tetragonal Cr2Pd (P4/nmm) (at 2 GPa) was studied in CHGNet 0.3.0 (machine-learned potential) (remark: without LO-TO splitting), where its highest phonon wavenumber at q = 0 (without LO–TO splitting) equals 273 cm-1. rocksalt ScN (Fm-3m) (+3% uniaxial strain along [111]) was studied in HSE (remark: without LO-TO splitting), where its highest phonon wavenumber at q = 0 (without LO–TO splitting) equals 290 cm-1. When ScN (Fm-3m) is measured, the highest zone-centre phonon is 340.7 cm⁻¹ (film, spectroscopic ellipsometry). SrCa2O3 (Immm) was studied in r²SCAN (remark: without LO-TO splitting), where its highest phonon wavenumber at q = 0 (without LO–TO splitting) equals 539 cm-1. Within vdW-DF-cx, trigonal InPCl6 (P312) (remark: without LO-TO splitting) is found to have a highest phonon wavenumber at q = 0 (without LO–TO splitting) of 346 cm-1. Within HSE, tetragonal HfRu2P2 (I4/mmm) (remark: without LO-TO splitting) is found to have a highest phonon wavenumber at q = 0 (without LO–TO splitting) of 558 cm-1. hexagonal BaAuO2 (P63/mmc) (+1.12% shear strain between [0001] and [11-20]) was studied in MACE-MPA-0 (machine-learned potential) (remark: without LO-TO splitting), where its highest phonon wavenumber at q = 0 (without LO–TO splitting) equals 650 cm-1. monoclinic Li2AlIrO4 (P2/m) (+2% biaxial strain in the (100) plane) was studied in GGA-PBEsol (remark: without LO-TO splitting), where its highest phonon wavenumber at q = 0 (without LO–TO splitting) equals 589 cm-1. Within r²SCAN, trigonal MgLaCuP2 (P3m1) (-2.4% biaxial strain in the (11-20) plane, other dimensions held) (remark: without LO-TO splitting) is found to have a highest phonon wavenumber at q = 0 (without LO–TO splitting) of 404 cm-1. Ba2AlTaO6 (Fm-3m) was studied in MACE-MPA-0+D3(BJ) (machine-learned potential) (remark: without LO-TO splitting), where its highest phonon wavenumber at q = 0 (without LO–TO splitting) equals 762 cm-1. tetragonal ordered Mg0.5Hg0.5S (P-4m2) (-3% uniaxial strain along [100], other dimensions held) was studied in GGA-PBEsol (remark: without LO-TO splitting), where its highest phonon wavenumber at q = 0 (without LO–TO splitting) equals 366 cm-1. triclinic NaAgHgGeSSe3 (P1) (+2% biaxial strain in the (010) plane) was studied in HSE (remark: without LO-TO splitting), where its highest phonon wavenumber at q = 0 (without LO–TO splitting) equals 363 cm-1. Within PET-MAD-S 1.6 (machine-learned potential), monoclinic Sc2GeSe4 (C2/m) (remark: without LO-TO splitting) is found to have a highest phonon wavenumber at q = 0 (without LO–TO splitting) of 275 cm-1.